HSEsol run on TiRh7 [Fm-3m], +2% biaxial strain in the (001) plane finished: D(E) averaged from about 0.2 eV below to about 0.2 eV above E_F = 0.814 states/eV per atom, E_strained − E_unstrained = 15.03 meV atom⁻¹, mean biaxial stress (tension positive) = 8.644 GPa
HSE06+D3(BJ) run on Pd2SiGeS8 [P-1] (remark: doubtful) finished: effective mass of electrons = 0.42 m_0
r²SCAN run on HfTa2W3 [P-3m1] finished: ρ(300 K) = 20 μΩ cm
WC run on NbMn4In [F-43m] finished: D(E) averaged from about 0.2 eV below to about 0.2 eV above E_F = 1.268 states/eV per atom, near-E_F spin polarization = -13.79 %, maximum site-projected spin moment = 2.321 μ_B
PBEsol run on MgZrRu4 [F-43m], +1% biaxial strain in the (001) plane finished: D(E) averaged from about 0.2 eV below to about 0.2 eV above E_F = 1.146 states/eV per atom, E_strained − E_unstrained = 1.376 meV atom⁻¹, mean biaxial stress (tension positive) = 1.451 GPa
LAK run on ordered VSi0.25Ge0.75 [R3] (remark: doubtful: it includes the strain energy of another functional's geometry) finished: mixing energy relative to VGe and VSi in the P213 structure = 7.965 meV atom⁻¹
r2SCAN+SOC run on Pd3Au [I4/mmm], external pressure of 4 GPa finished: mean atomic volume = 15 Å3/atom
r²SCAN run on CuPN2 [I-42d], +1.6% [001] uniaxial strain (remark: without LO-TO splitting) finished: ω_max(Γ) = 1016 1/cm
PBEsol run on HfTiAsP [P6_3mc] finished: D(E) averaged from about 0.2 eV below to about 0.2 eV above E_F = 0.286 states/eV per atom, VRH shear modulus G = 90.03 GPa, Young's modulus (Voigt–Reuss–Hill average) = 223.1 GPa, elastic constant C11 = 223.1 GPa, elastic constant C12 = 88.66 GPa, elastic constant C13 = 103.5 GPa
r²SCAN run on NaLiTe [P42/mmc] finished: mean atomic volume = 28 Å3/atom [expt.: NaLiTe (Pnma): volume 25.07 Å³/atom (diffraction)]
r²SCAN run on Ru3PtNi2 [P3m1] finished: formation energy from the elements = 0.1 eV per atom
N12 run on SrCu2Sn [R-3m] finished: mean atomic volume = 22 Å3/atom
r²SCAN run on CaCdAl8O14 [C2], +0.75% uniaxial strain along [010] finished: mean atomic volume = 12 Å3/atom
HSE06 run on Mo2InGaO8 [Imm2] finished: mean atomic volume = 11 Å3/atom
r²SCAN run on VMo2 [Cmcm] finished: D(E) averaged from about 0.2 eV below to about 0.2 eV above E_F = 0.539 states/eV per atom, direction-averaged Drude plasma frequency = 7.047 eV, direction-averaged ρλ = 7.449 10⁻¹⁶ Ω m²
r²SCAN run on Be4Te3Se [Amm2] (remark: without LO-TO splitting) finished: ω_max(Γ) = 521 1/cm